At the MEAM (force field) level, MoPt2-type Pt2V ((100)-plane biaxial strain: -1.2%) shows a volume of 14 Å³ per atom. In the lab, unstrained Pt2V (Immm) shows a volume of 14.39 Å³/atom (diffraction).

At the PET-OMAD-S (machine-learned potential) level, TiWO5 in Pmm2 shows a lowest optical phonon at the zone centre (negative if imaginary) of -61.83 cm⁻¹.

According to PBEsol, an atomically thin sheet of PtMoS4 has a work function of 5.2 eV.

According to PBE, CoRu7 in Pmmm ((001)-plane biaxial strain: +1.6%) has a longest distance from Co to its first shell of neighbours of 2.726 Å and a strain normal to the (001) plane of -0.851 %.

At the optB88-vdW level, Sb2Sr2MgFe2O8 in I4/mmm shows a largest spin moment on one atom of 2.398 μB.

According to PBEsol, PtFeB in Ima2 has an energy of formation of -0.1 eV per atom.

At the MACE-MPA-0 (machine-learned potential) level, In6PAs5 in Pm shows a shear modulus (Hill average) of 21.81 GPa, a Young's modulus (Hill average) of 57.84 GPa, a Poisson's ratio (Hill average) of 0.326, a Vickers hardness (empirical estimate) of 3.293 GPa, a longitudinal speed of sound in a polycrystal of 4.032 km/s and a transverse speed of sound in a polycrystal of 2.049 km/s.

According to PBE, zinc-blende gallium arsenide in F-43m (biaxially strained by +1.5% in the (001) plane, cell otherwise fixed) has a mean distance to the nearest neighbour of 2.514 Å, a shortest distance from As to its first shell of neighbours of 2.514 Å and a longest distance from As to its first shell of neighbours of 2.514 Å.

At the PBEsol level, Ni2BaGeAs in Cm shows a density of states within about 0.4 eV of the Fermi level of 0.603 states/eV per atom and an energy relative to the C2/m order with 44% unlike pairs of -3.680 meV/atom.

At the HSE06@PBE level, sodium orthoantimonate in P-43n ((111)-plane biaxial strain: +2%) shows a calculated smallest direct gap of 4.039 eV.

At the PBEsol level, InAgP2C2 in P-3m1 (P = 3 GPa) shows a lattice constant a of 2.894 Å, a lattice constant c of 11.31 Å, a density of 6.246 g/cm³, a mean distance to the nearest neighbour of 2.171 Å and a mean distance from the P site to its 3 nearest neighbours of 1.810 Å.

At the optB88-vdW level, TaAlN2O in Fmmm shows an energy of formation of -1.3 eV per atom.

At the PBE+D3(BJ) level, SbTaS4 in P3m1 shows a calculated band gap of 0.0 eV.

At the PBEsol level, Pd4Se3S5 in R3 ((10-10)-plane biaxial strain: +3%) shows a volume of 18 Å³ per atom.

At the rev-vdW-DF2 level, MoWTe4 in Cm ((100)-plane biaxial strain: +1%) shows a volume of 26 Å³ per atom.

According to PBEsol, Fe3In in Pm-3m has a density of states within about 0.2 eV of the Fermi level of 0.480 states/eV per atom, a mean Fermi velocity of 3.064 10⁵ m/s, a spin polarisation near the Fermi level of -51.71 % and a largest spin moment on one atom of 2.354 μB.

According to rVV10, Sn3SiC2 in P3m1 (P = 8 GPa) has a change in volume of -10.47 %.

At the PBE level, an atomically thin sheet of tantalum ditelluride (ε_biax = +3% in plane) shows a work function of 5.0 eV.

At the PBEsol level, HgCdSSe in P3m1 shows a lowest optical phonon at the zone centre (negative if imaginary) of 27.24 cm⁻¹.

At the r2SCAN level, V2TiWO8 in Cmmm (remark: doubtful: it includes the strain energy of another functional's geometry) shows an energy of formation of -2.7 eV per atom.

According to PBE+D3(BJ), GeSiCSn in R3m ((0001)-plane biaxial strain: -3%) has a calculated band gap of 0.0 eV.

At the PBE level, LiCo3Fe3Ge4 in R3m shows a density of states within about 0.4 eV of the Fermi level of 0.846 states/eV per atom, a spin polarisation near the Fermi level of -36.65 % and a largest spin moment on one atom of 1.896 μB.

According to PBEsol, TiTaC2 in C2/m (+2.25% uniaxial strain along [001], other dimensions held) has a density of states within about 0.2 eV of the Fermi level of 0.293 states/eV per atom, an energy relative to the unstrained cell of 8.767 meV/atom and a uniaxial stress, positive in tension of 12.46 GPa.

At the PBEsol level, SnHg4SeTe4 in R3m shows an energy of formation of -0.1 eV per atom.

According to LDA, RuAlLa2O6 in P4/mmm (P = 1.5 GPa) has a density of states within about 0.2 eV of the Fermi level of 0.344 states/eV per atom.

At the PET-OMat-S (machine-learned potential) level, cubic indium phosphide in F-43m (uniaxial strain ∥ [110]: -1.5%) shows a lowest optical phonon at the zone centre (negative if imaginary) of 284.9 cm⁻¹.

According to PBE, NbTaYLaO8 in P2 ((001)-plane biaxial strain: -0.75%) has a hole mass (harmonic mean over directions) of 1.902 m_e, an energy relative to the unstrained cell of 1.061 meV/atom and a mean in-plane stress, positive in tension of -1.720 GPa.

At the PBEsol level, TiZr3O8 in Pm-3m shows a lattice constant a of 4.993 Å, a density of 5.997 g/cm³ and a mean distance to the nearest neighbour of 2.138 Å.

According to LDA, WC-type MoN in P-6m2 (-1% uniaxial strain along [1-100]) has a lowest optical phonon at the zone centre (negative if imaginary) of 519.6 cm⁻¹.

According to PET-OMat-S (machine-learned potential), Ge3C in P-6m2 has an elastic constant C44 of 38.80 GPa.

According to MACE-MPA-0 (machine-learned potential), CuAgO4 in Amm2 (remark: doubtful: it relaxed to a cell whose proportions differ from the given one's by over 8%) has an energy of formation of 0.0 eV per atom.

According to HSE06, an atomically thin sheet of GeSb2Se4 has a calculated band gap of 0.3 eV.